ZnAgPt2 in P4/mmm, under 6 GPa pressure by r²SCAN => DOS within ~0.2 eV of EF 0.295 states/eV per atom
B2AsSb in R3m, -1.5% uniaxial deformation along [1-100] by PET-MAD-S 1.6 (machine-learned potential) => average κL at 300 K 269.8 W/(m K), κph(300 K) perpendicular to the c axis 320.7 W/(m K), κL along the c axis at 300 K 168.0 W/(m K), κl,avg (300 K, no isotope scattering) 332.1 W/(m K)
KRb2F3 in I4/mmm by LDA (VWN) => calculated smallest direct gap 3.163 eV
Sn2HfSiO8 in I-4m2 by GGA-PBEsol => atomic volume 12.0 Å³ per atom
MoVNb2 in P4/mmm by GGA-PBEsol => Debye temperature (elastic) 295.8 K
CaNbB4 in P6/mmm by SevenNet-0 (machine-learned potential) => enthalpy of formation -0.65 eV atom⁻¹
GaPt2Mg2 in C2/m by SG4 => atomic volume 17.1 Å³ per atom
AlZnAsSe in R3m, biaxially strained by -1.5% in the (0001) plane by PBEsol on HSE06 bands + SOC (remark: doubtful) => isotropically averaged electron mobility μe at 300 K 1072 cm² V⁻¹ s⁻¹, average electron mobility in the strained plane at 300 K 994.3 cm² V⁻¹ s⁻¹, electron mobility μe normal to the strain plane at 300 K 1227 cm² V⁻¹ s⁻¹, p-type carrier mobility at 300 K (orientational average) 171.8 cm² V⁻¹ s⁻¹, mean mobility of holes parallel to the strained plane at 300 K 229.4 cm² V⁻¹ s⁻¹, μp normal to the strained plane at 300 K 56.67 cm² V⁻¹ s⁻¹
ZnGeN2 in R3m by RPA@r²SCAN => enthalpy of formation -0.11 eV atom⁻¹
Al3Cd3SbAs2Se3 in Cm by GGA-PBEsol => bulk modulus B0 58 GPa
In3AgAs2S2 in P-4m2 by MACE-MPA-0 (machine-learned potential) => VRH shear modulus G 17.71 GPa, VRH Young's modulus 47.73 GPa, C11 81.74 GPa, C12 30.37 GPa, C13 44.89 GPa, C33 65.46 GPa
ZnTaHf in Ima2 by MACE-MPA-0 (machine-learned potential) => lowest Γ-point phonon frequency excluding acoustic modes (imaginary reported as negative) 37.68 cm⁻¹
InSiTe2S in C2, at 0.5 GPa by rVV10 => atomic volume 28.7 Å³ per atom
Ga3BaSi in I4mm by MS2 => DOS within ~0.4 eV of EF 0.263 states/eV per atom
AlB2P2Sb in P3m1 by MS0 => electron band mass 0.36 mₑ
Cs2CuPbF6 in Fm-3m by SevenNet-l3i5 (machine-learned potential) => enthalpy of formation -2.33 eV atom⁻¹
RuSi in P4/nmm, in the PtSi lattice by r²SCAN => nearest-neighbor distance averaged over all atoms 2.361 Å, ⟨d⟩ from the Ru site to its 6 NNs 2.538 Å
NbTaBaF6 in P312 by HSE => atomic volume 15.0 Å³ per atom
AlP in P42/mnm by RS-DDH => calculated VBM–CBM gap 2.52 eV [lab value: AlP (F-43m): band gap = 2.45 eV (300 K)]
Cd2OSe in P3m1, under 1 GPa pressure by r²SCAN => length of lattice vector a 3.904 Å, lattice parameter c 6.543 Å, mass density 6.148 g/cm^3, nearest-neighbor distance averaged over all atoms 2.303 Å
Ni2YLa2 in Cmmm by r²SCAN => length of lattice vector a 4.420 Å, b-axis length 14.27 Å, lattice parameter c 3.964 Å, mass density 6.432 g/cm^3, nearest-neighbor distance averaged over all atoms 2.776 Å
TiRh2Zn in P4/mmm by PET-MAD-S 1.6 (machine-learned potential) => C44 79.47 GPa, Hill-averaged Poisson ratio 0.320, aggregate compressional wave velocity VP 5.354 km s⁻¹, transverse sound velocity vt of the polycrystalline aggregate 2.756 km s⁻¹, Debye temperature (elastic) 381.3 K
In2Cu2SSe3 in C2 by SCAN (remark: doubtful: it includes the strain energy of another functional's geometry) => enthalpy of formation -0.53 eV atom⁻¹
Mg2ZnCdSn2O8 in Imm2 by r²SCAN (remark: doubtful) => directional harmonic mean hole mass ⟨1/mh*⟩⁻¹ 1.831 mₑ
Pt5S3Se5Te2 in P3m1, under 8 GPa pressure by BEEF-vdW => atomic volume 19.3 Å³ per atom
InAgAuY in F-43m by optB86b-vdW => enthalpy of formation -0.59 eV atom⁻¹
Rb2Ga2SiGe in P-6m2 by HSE => atomic volume 29.9 Å³ per atom
MgZrIrNi in F-43m by r²SCAN => enthalpy of formation -0.58 eV atom⁻¹
In2AgCu3Au2 in C222 by vdW-DF2 => enthalpy of formation 0.04 eV atom⁻¹
AlB2N3 in P3m1 by GGA-PBEsol => atomic volume 7.4 Å³ per atom
MoRuNiAl in F-43m by HSE (remark: doubtful: the cell is unstable against strain in DFT) => C11 118.5 GPa, C12 274.7 GPa, C44 97.40 GPa
beta-GaSe in P63/mmc, +0.75% uniaxial deformation along [1-100] by r²SCAN+D3(BJ) => calculated smallest direct gap 1.424 eV [lab value: unstrained GaSe (P63/mmc): smallest direct gap = 1.97 eV (powder, diffuse reflectance)]